DFT results

1. TaVO5 (P21/m): DFT-HSE06 computed minimum vertical band gap 3.211 eV
2. 3R-MoS₂ (No. 160): rev-vdW-DF2 average volume per atom 17.8 Å³/atom [expt.: volume 17.68 Å³/atom (diffraction)]